| compound | space group | case | functional | remark | result | lab value |
|---|---|---|---|---|---|---|
| HfMn6Sn6 | P6/mmm, No. 191 | - | PBEsol | - | a 5.314 Å; unit-cell parameter c 8.817 Å; density ρ 9.397 g/cm³; mean nearest-neighbour (NN) spacing 2.699 Å; smallest interatomic separation 2.657 Å | a = 5.449, c = 8.977 Å (300 K, neutron powder diffraction) |
| half-Heusler LiZnAs | F-43m, No. 216 | - | r2SCAN | - | a 5.905 Å | a = 5.91 Å (C1) |
| VSnSSe3 | Pm | - | r2SCAN+D3(BJ) | - | a 5.923 Å; b 3.575 Å; unit-cell parameter c 6.486 Å; density ρ 5.303 g/cm³; mean nearest-neighbour (NN) spacing 2.494 Å; conventional unit cell angle β 90.16 degrees | - |
| ordered In0.375Ga0.625Se0.75S0.25 | Pm, No. 6 | Si(Ga) (site 4 of 5), site fraction 1/10 | r2SCAN+D3(BJ) | - | a 6.619 Å; b 3.845 Å; unit-cell parameter c 16.14 Å; average nearest-neighbor distance at the 4-coordinate dopant site 2.319 Å; volume change per atom -0.059 % | - |
| Co5Ag2Cu | P3m1, No. 156 | - | PBEsol | - | a 2.585 Å; unit-cell parameter c 16.91 Å | - |
| MnSe | P4/nmm, No. 129 | In(Mn), site fraction 1/16 | rVV10 | - | a 4.083 Å; unit-cell parameter c 5.474 Å; average nearest-neighbor distance at the 4-coordinate dopant site 2.705 Å; volume change per atom 1.770 % | - |
| BaCo2S3 | Cmcm | Se substituting for S (4-fold site), 1 in 12 | r2SCAN | - | a 8.909 Å; b 11.40 Å; unit-cell parameter c 5.213 Å; average nearest-neighbor distance at the 4-coordinate dopant site 2.431 Å; volume change per atom 1.527 % | - |
| Ta8Al | I4/mmm, No. 139 | - | r2SCAN | - | a 9.693 Å; unit-cell parameter c 3.414 Å | - |
| VRh2Ga | P4/mmm, No. 123 | Ru(Rh), site fraction 1/16 | r2SCAN | doubtful: the cells may differ in a second way, such as a distortion that only some of them made, so their differences needn't come from the stated change | a 2.828 Å; unit-cell parameter c 6.741 Å; average nearest-neighbor distance at the 12-coordinate dopant site 2.713 Å; volume change per atom 0.070 % | - |
| TiCr3C2Si2 | P3m1, No. 156 | - | PBEsol | - | a 2.895 Å; unit-cell parameter c 11.94 Å | - |
| NaMoO3F | P21/m | - | r2SCAN | - | a 6.492 Å; b 3.679 Å; unit-cell parameter c 7.211 Å; density ρ 3.845 g/cm³; mean nearest-neighbour (NN) spacing 1.911 Å; conventional unit cell angle β 111.2 degrees | - |
| Y5SiSe4 | I4/m, No. 87 | - | r2SCAN | - | a 9.166 Å; unit-cell parameter c 5.776 Å; density ρ 5.397 g/cm³; mean nearest-neighbour (NN) spacing 2.836 Å; smallest interatomic separation 2.783 Å | - |
| FeCo3B4 | Pm | Cu substituting for Co (site 1 of 3), 1 in 12 | r2SCAN | - | a 3.924 Å; b 3.002 Å; unit-cell parameter c 5.253 Å; average nearest-neighbor distance at the 7-coordinate dopant site 2.174 Å; volume change per atom 0.713 % | - |
| Zr4VCN4 | P1, No. 1 | - | r2SCAN | - | a 3.208 Å; b 3.208 Å; unit-cell parameter c 13.06 Å | - |
| ZnN2F2 | C2/m, No. 12 | - | r2SCAN+D3(BJ) | - | a 5.481 Å; b 3.165 Å; unit-cell parameter c 7.948 Å | - |
| hP16-WB3 | - | N(B), site fraction 1/36 | r2SCAN | - | a 5.156 Å; unit-cell parameter c 6.359 Å; average nearest-neighbor distance at the 3-coordinate dopant site 1.625 Å; volume change per atom -0.060 % | - |
| Zn2Si3O8 | C2/m, No. 12 | - | r2SCAN | - | a 11.41 Å; b 2.755 Å; unit-cell parameter c 9.560 Å | - |
| TaSi2 | P3112 | Fe substituting for Si, 1 in 18 | r2SCAN | - | a 4.772 Å; unit-cell parameter c 6.598 Å; average nearest-neighbor distance at the 14-coordinate dopant site 2.826 Å; volume change per atom 0.318 % | - |
| Np2Pt2In | P4/mbm | Hf substituting for Np, 1 in 12 | PBEsol | not the ground state | a 7.627 Å; unit-cell parameter c 3.618 Å; average nearest-neighbor distance at the 6-coordinate dopant site 2.815 Å; volume change per atom -1.028 % | - |
| GdFeO3-type LaTiO3 | - | Ag(Ti), site fraction 1/8 | r2SCAN | - | a 5.666 Å; b 7.956 Å; unit-cell parameter c 5.605 Å; average nearest-neighbor distance at the 6-coordinate dopant site 2.291 Å; volume change per atom 2.859 % | - |
| La2AgIn3 | P3m1, No. 156 | - | r2SCAN | - | a 4.916 Å; unit-cell parameter c 7.985 Å | - |
| AgAlO2 | Pna2_1, No. 33 | Ga(Al), site fraction 1/8 | r2SCAN | - | a 5.408 Å; b 6.988 Å; unit-cell parameter c 5.434 Å; average nearest-neighbor distance at the 4-coordinate dopant site 1.835 Å; volume change per atom 0.821 % | - |
| TiO2 | I4/m, No. 87 | Cl(O) (2-fold site), site fraction 1/24 | r2SCAN | - | a 8.800 Å; unit-cell parameter c 3.777 Å; average nearest-neighbor distance at the 2-coordinate dopant site 2.301 Å; volume change per atom 2.670 % | - |
| TiNbSi2As2 | P4mm, No. 99 | Mo(Ti), site fraction 1/4 | r2SCAN | - | a 3.479 Å; unit-cell parameter c 7.851 Å; average nearest-neighbor distance at the 9-coordinate dopant site 2.653 Å; volume change per atom -0.549 % | - |